Computed values

We ran DFT (PBE) on 4H-SiC (P63mc) (remark: without LO-TO splitting) and found that its top zone-centre optical mode is 894 cm-1. As measured, SiC (3C (zinc blende), F-43m) has a highest zone-centre phonon of 797.5 cm⁻¹ (292 K, FTIR reflectance).
When the zirconium rhodium boride ZrRh$_{3}$B$_{2}$ (P6/mmm) is calculated with SevenNet-l3i5 (machine-learned potential) (remark: without LO-TO splitting), the top zone-centre optical mode is 575 cm-1.
We ran SevenNet-0 (machine-learned potential) on the strontium lead niobium oxide Sr$_{2}$PbNbO$_{6}$ (P4/mmm) (remark: without LO-TO splitting) and found that its top zone-centre optical mode is 663 cm-1.
When ordered Ca$_{0.5}$Sr$_{0.5}$O$_{2}$ (I422) is calculated with optB86b-vdW (remark: without LO-TO splitting), the top zone-centre optical mode is 844 cm-1.
We ran DFT (LDA) on PbScPBr$_{2}$ (P$\bar{6}$m2) (external pressure of 3 GPa) (remark: without LO-TO splitting) and found that its top zone-centre optical mode is 443 cm-1.
When intermetallic TiTa (Cmmm) (uniaxial strain ε = -0.8% along [100]) is calculated with PET-OMAD-S (machine-learned potential) (remark: without LO-TO splitting), the top zone-centre optical mode is 184 cm-1.
When B1 HfN (external pressure of 5 GPa) is calculated with MACE-MPA-0 (machine-learned potential) (remark: without LO-TO splitting), the top zone-centre optical mode is 412 cm-1.
We ran DFT (PBE) on a two-dimensional crystal of tin selenide SnSe$_{2}$ (ε$_{yy}$ = +2.4%, other strain components zero, y in-plane and ⊥ shortest lattice vector) (remark: without LO-TO splitting) and found that its top zone-centre optical mode is 244 cm-1.